HISS run on TaRuRhGa (100) [I-4m2], slab thickness = 8.2 Å (remark: doubtful: it includes the strain energy of another functional's geometry) finished: surface energy = 2.9 J/m²
GGA-PBEsol run on La6RhCo (10-10) [R-3], slab thickness = 9.7 Å finished: surface energy = 0.7 J/m²
GGA-PBEsol run on K5LiSb2 [R-3m], (10-10) surface, 5.1 Å film finished: conduction band minimum below the vacuum level = 1.8 eV
r²SCAN+D3(BJ) run on La8PtAu2 [C2/m], (110) surface, 5.0 Å film finished: theoretical band gap = 0.0 eV
rev-vdW-DF2 run on BaCu [R-3m], (11-20) surface, 6.6 Å film finished: work function = 2.6 eV [experiment: BaCu (P63/mmc): work function = 2.5 eV]
r²SCAN run on Pb4SnS2Se3 (11-20) [R-3m], slab thickness = 4.2 Å finished: theoretical smallest direct gap = 1.656 eV
HSE run on Pd3Ag7 [P-1] finished: mean density of states in a window of roughly ±0.4 eV centred on EF = 0.223 states/eV per atom
HSEsol run on Hf3Ti3TeS5Se6 [P3], far configuration (remark: doubtful: it includes the strain energy of another functional's geometry) finished: pair interaction energy E_int (negative values indicate attraction) = -0.499 eV
r²SCAN run on CaZn3Al (100) [I4mm], slab thickness = 10.4 Å finished: mean density of states in a window of roughly ±0.2 eV centred on EF = 0.453 states/eV per atom
GGA-PBEsol run on Ag4AuSnBi2 [P-4m2] finished: mean density of states in a window of roughly ±0.4 eV centred on EF = 0.353 states/eV per atom
HSE run on Ba2ZrTiO6 [P4mm], Ta substituting for Zr, 1 in 4 finished: theoretical largest gap near EF = 3.862 eV, theoretical E_gap (HOMO-LUMO) = 0.000 eV [experiment: undoped Ba2ZrTiO6 (alloy, Pm-3m): band gap = 3.3 eV (diffuse reflectance)]
SevenNet-l3i5 (machine-learned potential) run on CaRhAl11 [P-1], neutral native Al interstitial (Al_{i}), 26-atom host supercell, chemical potentials taken from the elemental phases finished: energy of formation = 1.3 eV
HSE run on ordered In0.25Al0.75As0.5Sb0.5 [Cmm2], neutral As vacancy (V_{As}), 32-atom simulation cell finished: theoretical largest gap near EF = 0.393 eV, theoretical E_gap (HOMO-LUMO) = 0.000 eV
HSE run on Zr6TiBi2 [P31m] (remark: doubtful: the average over energy may be far from the value at the Fermi level itself, and can even change the other way) finished: mean density of states in a window of roughly ±0.4 eV centred on EF = 0.582 states/eV per atom
HISS+SOC run on ordered GaP0.75Sb0.25 [Cm] finished: theoretical band gap = 1.3 eV
r²SCAN+rVV10+SOC run on Ba2MgSn6 (10-10) [P-3m1], slab thickness = 12.0 Å finished: work function = 2.9 eV
SOGGA run on Mg2Zr6Co3Ru5 [Pm] finished: mean density of states in a window of roughly ±0.4 eV centred on EF = 0.420 states/eV per atom
HSE run on ordered VZn1.5Hg0.5Ga [Fmmm] finished: formation energy from the elements = 0.0 eV per atom
r²SCAN run on chalcopyrite ZnSiP2 [I-42d], In substituting for Si, 1 in 8 finished: theoretical largest gap near EF = 1.535 eV, theoretical E_gap (HOMO-LUMO) = 0.000 eV [experiment: undoped ZnSiP2 (chalcopyrite, I-42d): band gap = 2.1 eV]
LDA run on Pt2AuSn6 [P-31m], (10-10) surface, 17.3 Å film finished: work function = 4.6 eV
r²SCAN run on Ga3PAs2 [C2] finished: formation energy from the elements = -0.5 eV per atom
SevenNet-0 (machine-learned potential) run on SnSiO4 [Pc] finished: G_VRH = 16.18 GPa, Young's modulus (Voigt–Reuss–Hill average) = 38.28 GPa, frequency of the highest optical mode at Γ in the computed cell = 1088 cm⁻¹, Poisson's ratio (Voigt–Reuss–Hill average) = 0.183, longitudinal sound speed in the polycrystalline material = 3.638 km s⁻¹, aggregate shear-wave velocity VS = 2.266 km s⁻¹
r²SCAN run on MgNb2Ir2 [P4/mbm] finished: formation energy from the elements = -0.5 eV per atom
HSE run on Sr3V2O8 (strontium orthovanadate) [R-3m], substitutional As on the O site (As_{O}) (2-fold site), site fraction 1/16 finished: cell spin magnetic moment = 1 μB, largest local spin magnetic moment μ_spin = 0.391 μB
vdW-DF-cx run on Ba3SrAs [R-3m], Rb substituting for Ba, 1 in 21 finished: mean density of states in a window of roughly ±0.4 eV centred on EF = 0.975 states/eV per atom
GGA-PBEsol run on α′-Ag3In, substitutional Mn on the In site (Mn_{In}), site fraction 1/8 finished: mean density of states in a window of roughly ±0.4 eV centred on EF = 0.320 states/eV per atom, spin polarization near the Fermi level = -6.94 %, cell spin magnetic moment = 4.199 μB, largest local spin magnetic moment μ_spin = 4.152 μB
LDA run on PbO2 [Pnma], (001) surface, 8.5 Å film (remark: doubtful: the cells may differ in a second way, such as a distortion that only some of them made, so their differences needn't come from the stated change) finished: ionization energy = 8.3 eV
r²SCAN run on cubic trizinc dinitride, substitutional Ge on the Zn site (Ge_{Zn}), site fraction 1/24 finished: a-axis lattice constant = 9.770 Å, mean distance between the dopant and its 4 nearest neighbours = 1.907 Å, relative change in volume per atom = 1.672 %
r²SCAN run on V2Mo2Si7Ge [Cm] finished: formation energy from the elements = -0.4 eV per atom
r²SCAN run on MgAc2O4 (100) [I4/mmm], slab thickness = 5.9 Å finished: surface energy = 1.4 J/m²
r²SCAN run on HfAuIn (001) [Cmcm], slab thickness = 5.1 Å finished: work function = 3.9 eV
GGA-PBEsol run on HfZr4CN4 [I4mm], substitutional Nb on the Zr site (Nb_{Zr}) (site 3 of 4), site fraction 1/20 finished: substitution energy E_sub = 1.4 eV